Calculated properties

## CsTa2WTeSe3S2 [Pmm2, #25]
r2SCAN meta-GGA results
average volume per atom: 28.4 Å^3/atom

## TlZn8Co15S32 [C2/m, #12], ISPIN = 1
r2SCAN meta-GGA results
average volume per atom: 16.1 Å^3/atom

## Fe2Co3Al [P-3m1, #164]
r2SCAN meta-GGA results
average volume per atom: 11.4 Å^3/atom

## Mg2Cr3N5 [R-3m]
r2SCAN meta-GGA results
average volume per atom: 9.1 Å^3/atom

## Hf2AlGe [Amm2, #38]
DFT (PBEsol) results
average volume per atom: 18.1 Å^3/atom

## perovskite calcium iridate
r2SCAN meta-GGA results
average volume per atom: 11.4 Å^3/atom
observed: CaIrO3 (Cmcm): volume 11.34 Å³/atom (diffraction)

## Ba2Sr2Hf3Nb4O15 [P21/c, #14]
r2SCAN meta-GGA results
average volume per atom: 13.7 Å^3/atom

## SiC (carborundum) [P63, #173]
HSE06 hybrid DFT results
average volume per atom: 10.7 Å^3/atom
observed: SiC (R3m): volume 10.33 Å³/atom (diffraction)

## CaMgS2 [I41/amd, #141]
r2SCAN meta-GGA results
average volume per atom: 20.5 Å^3/atom

## KBa7Hf8N16 [P4mm]
r2SCAN meta-GGA results
average volume per atom: 17.9 Å^3/atom

## Li4Ca4Sb3As [P-62m]
r²SCAN+rVV10 results
average volume per atom: 24.0 Å^3/atom

## LaMoSbO6 [P-421m]
r2SCAN meta-GGA results
average volume per atom: 15.8 Å^3/atom

## La2Be2O5 (BEL) [C2/c, #15]
r2SCAN meta-GGA results
average volume per atom: 11.4 Å^3/atom

## Sr4Mg2WTeO12 [P-1, #2]
r²SCAN+rVV10 results
average volume per atom: 12.3 Å^3/atom

## costibite CoSbS [Pmn21]
r2SCAN meta-GGA results
average volume per atom: 17.0 Å^3/atom
observed: volume 17.15 Å³/atom (diffraction)

## NiNb2O6 (nickel(II) niobate) [P42/mnm, #136]
r²SCAN+U results
average volume per atom: 11.3 Å^3/atom
observed: NiNb2O6 (Pbcn): volume 11.16 Å³/atom (diffraction)